1. Br3Cs2Ge2I3 (#8), -3.6% biaxial strain in the (001) plane: GW (G₀W₀@PBE) theoretical bandgap 0.18 eV
2. ferroelectric LiNbO3 (#161), +0.5% uniaxial strain along [1-100]: HSE06@PBE theoretical bandgap 5.44 eV [experiment: unstrained LiNbO3 (R3c): band gap 4.19 eV (ultraviolet reflectivity)]
3. HgMgSe4Zn2 (#25): HSE06@PBE theoretical bandgap 1.51 eV
4. hexagonal LaBr3 (P63/m), +2.4% biaxial strain in the (0001) plane: PBEsol theoretical bandgap 3.16 eV [experiment: unstrained LaBr3 (P63/m): optical gap 5.4 eV (10 K, synchrotron luminescence excitation spectra)]
5. Al2Ga2InP6Y (#8), -2.4% biaxial strain in the (010) plane, other dimensions held: HSE06@PBE theoretical bandgap 2.02 eV
6. Co2Fe3Ni (#164): revPBE theoretical bandgap 0.00 eV
7. AlBN2 (#38): r²SCAN+rVV10 theoretical bandgap 2.97 eV
8. Ca3I8Sn (#156), +1% biaxial strain in the (0001) plane, other dimensions held: rev-vdW-DF2 theoretical bandgap 2.04 eV
9. CdCrTe2 (#160): r2SCAN theoretical bandgap 0.00 eV
10. HfO8Ti3 (#21), -1% biaxial strain in the (001) plane: PBEsol theoretical bandgap 2.23 eV
11. Zr3Mo3Si2 (R32), -2% biaxial strain in the (0001) plane: PBE theoretical bandgap 0.00 eV
12. N8Si5Ti (#82), at 3 GPa: LDA theoretical bandgap 2.76 eV